Within r2SCAN, Cu2ZnSnS4 (space group I-42m) is found to have a theoretical Eg^dir of 0.366 eV. Within PBE, In2N4ScY (space group Pmm2) (under uniaxial strain of +1.6% in the [100] direction) is found to have a lattice parameter along the a axis of 3.404 angstrom, a b-axis lattice constant of 4.714 angstrom, a unit cell dimension c of 6.572 angstrom, a ρ of 6.606 g/cc, an average nearest-neighbor distance ⟨dNN⟩ of 2.331 angstrom and a shortest Sc–X distance (X in the first shell) of 2.272 angstrom. Measurements on unstrained YZn (Pm-3m) find a C11 of 99.7 GPa (single crystal, single-crystal measurement), a C12 of 46.5 GPa (single crystal, single-crystal measurement) and a C44 of 47.3 GPa (single crystal, single-crystal measurement). YZn (space group Pm-3m) (same cell size and shape as LaZn) was studied in PBE, where its mean density of states in a window of roughly ±0.2 eV centred on EF equals 1.130 states/eV per atom, its Voigt–Reuss–Hill shear modulus equals 24.98 GPa, its E_Hill equals 59.75 GPa, its C11 equals 55.37 GPa, its C12 equals 21.42 GPa and its C44 equals 32.37 GPa. Within HSE06, ordered Ba0.75Sr0.25O (space group Pm-3m) is found to have a theoretical Eg^dir of 3.513 eV. Experiment gives unstrained B4Rh5 (hexagonal, P63/mmc) a = 3.306, c = 20.394 Å and a density of 9.6 g/cm³ (theoretical density from lattice). B4Rh5 (space group P63/mmc) (under biaxial strain of +2.4% in the (10-10) plane) was studied in PBEsol, where its unit cell dimension c equals 20.57 angstrom, its ρ equals 9.502 g/cc, its average nearest-neighbor distance ⟨dNN⟩ equals 2.091 angstrom, its shortest Rh–X distance (X in the first shell) equals 2.045 angstrom, its largest Rh–ligand distance in the first coordination shell equals 2.323 angstrom and its strain component in the direction normal to (10-10) equals -2.682 %. AgBiO12Ta4 (space group P-1) was studied in WC, where its theoretical Eg^dir equals 2.558 eV. Within MACE-MPA-0 (machine-learned potential), AlAsC2Ti4 (space group P-6m2) (under uniaxial strain of +2% in the [1-100] direction) is found to have a strain energy of 3.534 meV/atom and a σ (uniaxial, tension positive) of 4.179 GPa. Within PET-OMat-S (machine-learned potential), δ-CuTi (space group P4/mmm) (under uniaxial strain of +3.6% in the [100] direction) (remark: without LO-TO splitting) is found to have a highest optical phonon frequency at Γ of 215 cm-1.